Simulation summary

When HgSe2Zn in Cm, monoclinic (-1% uniaxial strain parallel to [001]) is calculated with PBEsol, the calculated Eg is 0.0 eV.

When As2In2STe5 in R3m, rhombohedral is calculated with HSE06, the calculated Eg is 0.5 eV.

When CdO3Sn in P2_1/m, monoclinic (-2.25% uniaxial strain parallel to [010]) is calculated with HSE06, the calculated Eg is 2.4 eV. In the lab, unstrained CdO3Sn (Pnma) shows a band gap of 3.0 eV (powder).

We ran HSE06 on GaTi3Zn2 in P4/mmm, tetragonal (biaxial ε∥ = +1.5%, (001) plane) and found that its calculated Eg is 0.0 eV.